Computed values

Task: estimate the r²SCAN result for Cs₂GeCl₅Br in I4mm (uniaxially strained by +0.8% along [110]) (remark: without LO-TO splitting).
Answer: ω_max(Γ) 297 cm^-1

Task: estimate the PET-OMat-S (machine-learned potential) result for LaMnAsO6 in P312 (on the lattice of LaMnSbO6) (remark: without LO-TO splitting).
Answer: ω_max(Γ) 624 cm^-1

Q: What does PET-OMAD-S (machine-learned potential) give for HfGaInZnN₄ in Pm (remark: without LO-TO splitting)?
A: The ω_max(Γ) is 710 cm^-1.

Task: estimate the PET-OMat-S (machine-learned potential) result for HgCd₆S₆Se in R3m (remark: without LO-TO splitting).
Answer: ω_max(Γ) 280 cm^-1

Q: What does r²SCAN give for Ag₃AsSe₄ in P4̄3m (-1.6% (111) biaxial strain) (remark: without LO-TO splitting)?
A: The ω_max(Γ) is 238 cm^-1.

Task: estimate the rVV10 result for MgGeZn₂O₄ in Pmm2 (lattice parameters set to MgSnZn₂O₄ values) (remark: without LO-TO splitting).
Answer: ω_max(Γ) 541 cm^-1

Q: What does PET-OMAD-S (machine-learned potential) give for CdTa2O6 in C2/m (remark: without LO-TO splitting)?
A: The ω_max(Γ) is 834 cm^-1.

Q: What does PET-OMAD-S (machine-learned potential) give for TlLuSe₂ in R3̄m (remark: without LO-TO splitting)?
A: The ω_max(Γ) is 150 cm^-1.

Q: What does PBEsol give for Pt2IrSi3 in P4/mmm (remark: without LO-TO splitting)?
A: The ω_max(Γ) is 325 cm^-1.

Q: What does PBEsol give for CuPt₂B in P3̄m1 (remark: without LO-TO splitting)?
A: The ω_max(Γ) is 511 cm^-1.

Q: What does r²SCAN give for Ga₂CuCo in I4̄m2 (remark: without LO-TO splitting)?
A: The ω_max(Γ) is 237 cm^-1.

As measured, unstrained Gd2O3 (Ia-3) has a highest zone-centre phonon of 569 cm⁻¹ (powder, Raman).
Q: What does rigid-ion Morse (force field) give for hexagonal Gd₂O₃ (-1.2% (101̄0) biaxial strain) (remark: without LO-TO splitting)?
A: The ω_max(Γ) is 494 cm^-1.